In the lab, CuNbO3 (C2/m) shows a band gap of 2.0 eV (approximate value). Within r²SCAN, CuNbO$_3$ (P2$_1$/c) is found to have a calculated band gap of 0.8 eV. Within vdW-DF2, Sr3CaS4 (P4/mmm) is found to have a calculated band gap of 2.5 eV. a (10$\bar{1}$0)-oriented In$_3$Se surface (R$\bar{3}$m) (4.5 Å thick layer) was studied in GGA-PBEsol, where its calculated band gap equals 0.0 eV. Within GGA-PBEsol, a (11$\bar{2}$0) thin film of Cu$_3$Sr (~10 Å thick, outermost Cu replaced by Au) is found to have a calculated band gap of 0.0 eV. Measurements on bulk GeO2 (rutile, P42/mnm) find a band gap of 4.68 eV (10 K, optical absorption). Within SCAN+rVV10, the (101) surface of α-cristobalite GeO2 (P41212) (12.3 Å film) is found to have a calculated band gap of 3.7 eV. Within HISS, HfPdSi (P-62m) is found to have a calculated band gap of 0.0 eV. Within r²SCAN+D3(BJ), inverse perovskite Ba3PbO (Pm-3m) is found to have a calculated band gap of 0.0 eV. Within LDA, CdSbAsO5 (P-1) is found to have a calculated band gap of 2.5 eV. Within GGA-PBEsol, a (010)-oriented La$_3$P$_2$Pt$_3$ surface (Cmcm) (11.0 Å thick layer) is found to have a calculated band gap of 0.0 eV. Within HSE06, AlCa$_2$Sc$_2$Se$_6$ (C2/m) is found to have a calculated band gap of 0.0 eV. Within HSE06, a (10$\bar{1}$0)-oriented BaRh$_2$Sn surface (P6$_3$/mmc) (11.8 Å thick layer) is found to have a calculated band gap of 0.0 eV. a (101)-oriented TiW$_2$ surface (I4/mmm) (11.9 Å thick layer) was studied in HSE12s, where its calculated band gap equals 0.0 eV. a (110)-oriented NaCl-type barium polonide surface (10.0 Å thick layer) was studied in GGA-PBEsol, where its calculated band gap equals 1.4 eV. a (110)-oriented LaScZn$_2$ surface (P4/mmm) (9.7 Å thick layer) was studied in HSE12s, where its calculated band gap equals 0.0 eV. a (100)-oriented Al$_2$CeZn$_2$ surface (I4/mmm) (6.2 Å thick layer) was studied in r²SCAN (remark: doubtful: the cell isn't fully relaxed), where its calculated band gap equals 0.0 eV. CuKS (Pnma) was studied in HSE06, where its calculated band gap equals 3.1 eV. a (110)-oriented AgF$_6$Te surface (Fm$\bar{3}$m) (9.1 Å thick layer) was studied in HSE06, where its calculated band gap equals 0.0 eV. Within r²SCAN, HNZn$_2$ (Fddd) is found to have a calculated band gap of 1.2 eV. Within GGA-PBEsol, a (110)-oriented Au$_2$Zr surface (I4/mmm) (5.0 Å thick layer) is found to have a calculated band gap of 0.0 eV. a (010)-oriented Ba$_2$IrO$_3$ surface (Immm) (4.0 Å thick layer) was studied in HSE06, where its calculated band gap equals 0.0 eV. Ag$_6$Mn$_2$Pd$_3$ (C2/m) was studied in PBEsol+DMFT, where its calculated band gap equals 0.0 eV. Within rMS-RPBEl, Rh3Cu5 (Cmmm) is found to have a calculated band gap of 0.0 eV. Within HSE06, a (100)-oriented BeS$_2$Zn surface (Pna2$_1$) (6.2 Å thick layer) is found to have a calculated band gap of 4.3 eV. a (100)-oriented AgAlCd$_2$S$_4$ surface (I$\bar{4}$2m) (8.6 Å thick layer) was studied in HSE06, where its calculated band gap equals 2.3 eV.